{"formula": "Sc₂BaSnO₆ (scandium barium tin oxide)", "sg": "R3, no. 146", "case": "lattice fixed to that of Sc₂PbSnO₆", "xc": "WC", "calculated direct band gap [eV]": 3.161}
{"formula": "W3N", "sg": "P6322", "xc": "r²SCAN", "remark": "without LO-TO splitting", "highest optical phonon frequency at Γ [cm⁻¹]": 622}
{"formula": "Hg₃ZnS₂Te₂", "sg": "Pmm2, no. 25", "case": "(001)-plane biaxial strain: +2.4%, cell clamped out of plane", "xc": "GGA-PBEsol", "elastic strain energy [meV per atom]": 10.69, "mean in-plane stress σ_∥ (positive = tensile) [GPa]": 2.415}
{"formula": "Nb₂WRuC₄ (niobium tungsten ruthenium carbide)", "sg": "P3m1, no. 156", "xc": "HSE", "calculated electronic band gap [eV]": 0.00}
{"formula": "YRhTe (yttrium rhodium telluride)", "sg": "F4̄3m, no. 216", "case": "(111)-plane biaxial strain: -2.4%, cell clamped out of plane", "xc": "HSE", "calculated electronic band gap [eV]": 1.09}
{"formula": "Zr₂MoRu intermetallic", "sg": "Fm3̄m, no. 225", "xc": "GGA-PBEsol", "bulk modulus B_0 [GPa]": 181}
{"formula": "Ba₅Sb₂OSe", "sg": "P4/mmm, no. 123", "xc": "GGA-PBEsol", "bulk modulus B_0 [GPa]": 38}
{"formula": "Ni2Si", "sg": "P-62m", "xc": "r2SCAN+rVV10", "average volume per atom [Å^3/atom]": 10.6, "experiment": "Ni2Si (P63/mmc): volume = 10.22 Å³/atom (diffraction)"}